{"compound": "ZrCu2Cd", "space_group": "Fm-3m", "method": "DFT (r2SCAN)", "G [GPa]": 58, "E-modulus [GPa]": 151}
{"compound": "RbNdSe2", "space_group": "R-3m", "method": "DFT (PBE)", "ρ [g cm⁻³]": 4.83}
{"compound": "ZnMnF6", "space_group": "R-3", "method": "r2SCAN+U", "net magnetization [μB/atom]": 0.38, "measured": "saturation moment per atom = 0.359 μB (LiSbF6 type, 4.2 K, magnetization vs 1/H)"}
{"compound": "NaGaOS", "space_group": "Pmc21", "method": "DFT (r2SCAN)", "average volume per atom [Å³/atom]": 18.3}
{"compound": "orthorhombic MnCoSi", "method": "DFT (r2SCAN)", "r2SCAN saturation magnetization μ_0M_s [T]": 1.28}
{"compound": "Y2Te3", "space_group": "P21/m", "method": "DFT (PBE)", "average volume per atom [Å³/atom]": 37.1}
{"compound": "Ne2Tl2Ca7O8", "space_group": "P-3m1", "method": "r2SCAN+rVV10", "calculated VBM–CBM gap [eV]": 2.46}
{"compound": "Cs2GdInO4", "space_group": "P21", "method": "DFT (r2SCAN)", "E_form [eV atom⁻¹]": -2.21}
{"compound": "MnHfO3", "space_group": "Pnma", "method": "DFT (r2SCAN)", "E_form [eV atom⁻¹]": -2.98}
{"compound": "NbMnGe", "space_group": "P-62m", "method": "DFT (r2SCAN)", "largest atom-resolved magnetic moment [μB]": 3.28, "J_s [T]": 0.00, "magnitude of the spin polarization at the Fermi level [%]": 0.0, "energy by which FM order is favored over the best competing order [meV per magnetic atom]": -38}
{"compound": "hematite (Fe2O3)", "method": "DFT (r2SCAN)", "average volume per atom [Å³/atom]": 10.0, "measured": "volume = 10.06 Å³/atom (diffraction)"}
{"compound": "La2GaGe2", "space_group": "Cmcm", "method": "DFT (r2SCAN)", "net magnetization [μB/atom]": 0.11}
{"compound": "Cd2Mn3Te5", "space_group": "Cm", "method": "r2SCAN+rVV10", "net magnetization [μB/atom]": 0.00}
{"compound": "Rb3Cu3P2", "space_group": "R-3m", "method": "DFT (r2SCAN)", "net magnetization [μB/atom]": 0.00}
{"compound": "Cs3HgMn2Br9", "space_group": "R3m", "method": "r2SCAN+U+rVV10", "largest atom-resolved magnetic moment [μB]": 4.55, "J_s [T]": 0.00, "energy by which FM order is favored over the best competing order [meV per magnetic atom]": -14}
{"compound": "Mn5C2", "space_group": "C2/c", "system": "double counting: fixed, kelvin: 600", "method": "PBEsol+DMFT at 600 K with a fixed double counting, paramagnetic", "E_g (DMFT, paramagnetic) [eV]": 0.0, "local magnetic moment at long times in dynamical mean-field theory [μB]": 2.2, "instantaneous local moment from dynamical mean-field theory [μB]": 2.85}
{"compound": "Rb2SnO3", "space_group": "Cmcm", "method": "an optimally tuned hybrid with spin-orbit coupling", "calculated VBM–CBM gap [eV]": 5.15}
{"compound": "EuPO3", "space_group": "P312", "method": "r2SCAN+rVV10", "calculated VBM–CBM gap [eV]": 0.86}
{"compound": "La2LuAlO6", "space_group": "C2/m", "method": "DFT (r2SCAN)", "high-frequency dielectric constant ε_∞ (r2SCAN)": 4.45}
{"compound": "TaNSe", "space_group": "P3m1", "method": "r2SCAN+rVV10", "average volume per atom [Å³/atom]": 17.6}
{"compound": "Rb3CuCl5", "space_group": "C2/c", "method": "r2SCAN+rVV10", "remark": "the magnetic order is undecided", "largest atom-resolved magnetic moment [μB]": 0.57, "J_s [T]": 0.04, "energy by which FM order is favored over the best competing order [meV per magnetic atom]": 0.0}
{"compound": "MgAgAs-type HoAuSn", "method": "DFT (r2SCAN)", "remark": "4f levels left out", "calculated VBM–CBM gap [eV]": 0.13}
{"compound": "Sb", "space_group": "Im-3m", "method": "DFT (PBE)", "E_form [eV atom⁻¹]": 0.23, "measured": "Sb (amorphous, IV, explosive): formation enthalpy = 2.54 kcal/mol (298 K, relative to crystalline Sb III)"}
{"compound": "TiVBr2Cl2", "space_group": "P2/c", "method": "r2SCAN+rVV10", "E_form [eV atom⁻¹]": -1.45}